Calculated properties

Calculations on MgZn4O5 (space group I-4) with rigid-ion Morse (force field) yield a V/N of 11.7 Å^3/atom.
Calculations on NbTi3Si4 (space group Pm, no. 6) with WC (remark: doubtful: it includes the strain energy of another functional's geometry) yield an E_f of -0.78 eV per atom.
Calculations on Ge3Si3N8 (space group Imm2, no. 44) ((001) in-plane biaxial strain of -0.75%) with DFT (PBEsol) yield a d_max from Ge to its first coordination shell of 2.008 Å and a strain perpendicular to the (001) plane of 0.599 %.
Calculations on WMoSTe2Se (space group Pmn21) (+3.6% biaxial strain in the (010) plane, other dimensions held) with PBE+D3(BJ) yield a mean nearest-neighbour (NN) spacing of 2.571 Å, a shortest Mo–neighbor distance in the first coordination shell of 2.433 Å and a d_max from Mo to its first coordination shell of 2.744 Å.
With rVV10, we obtain for Nb2Pt3SSe9 (space group P3m1, no. 156) (remark: doubtful: it includes the strain energy of another functional's geometry) an E_f of -0.47 eV per atom.
With DFT (r2SCAN), we obtain for ZrCo6Ge3Si3 (space group P-6m2, no. 187) ((0001) in-plane biaxial strain of +2%) a V/N of 12.7 Å^3/atom.
With HSEsol, we obtain for ZrSiO4 (space group F-43m) a calculated smallest direct gap of 6.508 eV.
Calculations on BiSbSe3 (space group R3m, no. 160) (33% unlike-species pairs, R3m ordering) with PBE+D3(BJ) yield a V/N of 27.1 Å^3/atom.
With r2SCAN+rVV10, we obtain for In6AlN7 (space group C2/m, no. 12) (remark: doubtful) a hole eff. mass (directional harmonic avg.) of 0.601 m₀.
Calculations on InGaN2 (space group P3m1, no. 156) with DFT (PBE) yield a calculated energy band gap of 0.41 eV. In the lab, In0.5Ga0.5N (alloy, wurtzite, P63mc) shows a band gap of 1.75 eV (film, 295 K, optical absorption).
With HSE06@PBE, we obtain for KLi2BN2 (space group I4/mmm) (+1.5% biaxial strain in the (110) plane) a calculated smallest direct gap of 5.193 eV.
With LAK, we obtain for Li8IrO6 (space group R-3, no. 148) (under 2.5 GPa) a maximum local spin moment of 0.737 μB.